Simulation summary

With HISS, we obtain for CoPdNi(100) (C2/m, #12) (5.3 Å thick layer) a calculated electronic band gap of 0.00 eV. With HSE, we obtain for TiTaAl (P63/mmc, #194) a calculated electronic band gap of 0.00 eV. With HSE, we obtain for the (100) surface of Mg3Hg2Se5 (I-4m2) (4.3 Å film) a calculated electronic band gap of 2.37 eV. Calculations on La2Rh2Pd(100) (P4/mbm, #127) (11.0 Å thick layer) with r2SCAN+SOC yield a calculated electronic band gap of 0.00 eV. With B3PW91, we obtain for NaLiH2Se2 (Pnn2, #34) a calculated electronic band gap of 4.19 eV. Calculations on Nb16CuPt (Cmmm, #65) with HSE yield a calculated electronic band gap of 0.00 eV. With HSE, we obtain for TiGeO4(100) (C2/m, #12) (9.3 Å thick layer) a calculated electronic band gap of 3.66 eV. Calculations on TiFe2Si (Fm-3m) with DFT-LDA yield a calculated electronic band gap of 0.26 eV. In the lab, TiFe2Si (full Heusler L2_1, Fm-3m) shows a band gap of 0.4 eV (film, 300 K, optical absorption). With HSE, we obtain for ordered Si0.5Sn0.5(11-20) (P63mc, #186) (4.2 Å film with H-terminated surfaces) a calculated electronic band gap of 3.40 eV. Calculations on the (010) surface of InSb3Se6 (P21/m) (8.2 Å film) with HSE yield a calculated electronic band gap of 1.66 eV. With GGA-PBEsol, we obtain for Ti2Ru5Al3(110) (P2/m, #10) (5.5 Å thick layer) a calculated electronic band gap of 0.00 eV. With N12-SX, we obtain for K2InCl3 (Immm) a calculated electronic band gap of 4.09 eV. With HSE, we obtain for Ba6Au2Al(100) (Fmmm, #69) (11.4 Å thick layer) a calculated electronic band gap of 0.00 eV. Calculations on FeCo3Ga2(101) (P4/mmm, #123) (8.1 Å thick layer) with r²SCAN yield a calculated electronic band gap of 0.00 eV. With HSE, we obtain for MgPb7Se8 (C2/m) a calculated electronic band gap of 1.01 eV. With GGA-PBEsol, we obtain for Sc3Zn2Ga(110) (P4/mmm, #123) (4.7 Å thick layer) a calculated electronic band gap of 0.00 eV. With HSE, we obtain for the (110) surface of AgInSn (F-43m) (11.7 Å film) a calculated electronic band gap of 0.00 eV. Calculations on Ta4Re3Ir (Pmmm, #47) with vdW-DF3-opt1 yield a calculated electronic band gap of 0.00 eV. Calculations on Sc4GaGeC2(11-20) (P-6m2, #187) (8.2 Å thick layer) with BEEF-vdW yield a calculated electronic band gap of 0.00 eV. With vdW-DF-C09, we obtain for Ag3O4 (P21/c, #14) a calculated electronic band gap of 0.00 eV. Calculations on WRuGe2(110) (Fm-3m, #225) (8.6 Å thick layer) with HSE yield a calculated electronic band gap of 0.00 eV. With r²SCAN, we obtain for Sr3PbBa2B2N6 (I4mm, #107) a calculated electronic band gap of 0.89 eV. With GGA-PBEsol, we obtain for a thin (110)-oriented layer of Zr4FeAg (≈9 Å thick, Zr → Hf substitution at the outermost Zr sites) a calculated electronic band gap of 0.00 eV. Calculations on the (100) surface of W3MoC4 (Imm2) (7.2 Å film) with HSE yield a calculated electronic band gap of 0.00 eV.